| compound | symmetry | theory | remark | result | measured |
|---|---|---|---|---|---|
| Fe<sub>3</sub>CoAs<sub>4</sub> | P2<sub>1</sub>/m, No. 11 | DFT-r2SCAN | - | largest atom-resolved magnetic moment 1.98 μB; volume magnetization μ<sub>0M</sub> 0.00 T; magnitude of the spin polarisation of the Fermi-level density of states 0.00 %; energy change from FM to the most stable non-FM ordering -106 meV per magnetic atom | - |
| CuMn<sub>3</sub>O<sub>4</sub> | C2/m, No. 12 | r2SCAN+U | - | largest atom-resolved magnetic moment 4.08 μB; volume magnetization μ<sub>0M</sub> 0.00 T; magnitude of the spin polarisation of the Fermi-level density of states 0.00 %; energy change from FM to the most stable non-FM ordering -21 meV per magnetic atom | - |
| FeAlRh<sub>2</sub>O<sub>6</sub> | R3, No. 146 | r2SCAN+U | - | largest atom-resolved magnetic moment 3.93 μB | - |
| Mo<sub>2</sub>Mn<sub>2</sub>Fe<sub>2</sub>Si<sub>5</sub> | Ibam, No. 72 | DFT-r2SCAN | - | largest atom-resolved magnetic moment 2.19 μB; volume magnetization μ<sub>0M</sub> 0.00 T; magnitude of the spin polarisation of the Fermi-level density of states 0.00 %; energy change from FM to the most stable non-FM ordering -62.5 meV per magnetic atom | - |
| CaCu<sub>3</sub>SnTc<sub>3</sub>O<sub>12</sub> | Pmmn, No. 59 | r2SCAN+U | the magnetic order is undecided | largest atom-resolved magnetic moment 1.55 μB; volume magnetization μ<sub>0M</sub> 0.03 T; energy change from FM to the most stable non-FM ordering -171 meV per magnetic atom | - |
| Ta2VBi | P4/nmm | r2SCAN+rVV10 | - | largest atom-resolved magnetic moment 0.91 μB; volume magnetization μ<sub>0M</sub> 0.00 T; magnitude of the spin polarisation of the Fermi-level density of states 0.00 %; energy change from FM to the most stable non-FM ordering -19 meV per magnetic atom | - |
| Sn<sub>2</sub>VO<sub>4</sub>F | Pbca, No. 61 | r2SCAN+rVV10 | the magnetic order is undecided | largest atom-resolved magnetic moment 1.46 μB; volume magnetization μ<sub>0M</sub> 0.00 T; energy change from FM to the most stable non-FM ordering -2 meV per magnetic atom | - |
| MnTiTe<sub>2</sub> | P2<sub>1</sub>/c, No. 14 | r2SCAN+rVV10 | - | largest atom-resolved magnetic moment 3.83 μB; volume magnetization μ<sub>0M</sub> 0.00 T; energy change from FM to the most stable non-FM ordering -3.7 meV per magnetic atom | - |
| Eu<sub>3</sub>Dy<sub>2</sub>Si<sub>3</sub> | C2/m, No. 12 | DFT-r2SCAN | 4f moments left out; the magnetic order is undecided | largest atom-resolved magnetic moment 6.89 μB; volume magnetization μ<sub>0M</sub> 1.22 T; magnitude of the spin polarisation of the Fermi-level density of states 57 %; energy change from FM to the most stable non-FM ordering 1 meV per magnetic atom | - |
| Y<sub>4</sub>MgIrSi<sub>2</sub> | I4/mcm, No. 140 | DFT-r2SCAN | the magnetic order is undecided | largest atom-resolved magnetic moment 0.10 μB; volume magnetization μ<sub>0M</sub> 0.06 T; magnitude of the spin polarisation of the Fermi-level density of states 47 % | - |
| CrB2 | I41/amd | DFT-r2SCAN | - | largest atom-resolved magnetic moment 1.95 μB; volume magnetization μ<sub>0M</sub> 0.98 T; magnitude of the spin polarisation of the Fermi-level density of states 76 %; energy change from FM to the most stable non-FM ordering 5 meV per magnetic atom | CrB2 (hexagonal C32 (AlB2-type), P6/mmm): ordered moment = 0.5 μB (single crystal, for Cr, neutron scattering) |
| Ni<sub>2</sub>PtO<sub>4</sub> | P4<sub>1</sub>22, No. 91 | r2SCAN+U | - | largest atom-resolved magnetic moment 1.67 μB; volume magnetization μ<sub>0M</sub> 0.00 T; energy change from FM to the most stable non-FM ordering -34 meV per magnetic atom | - |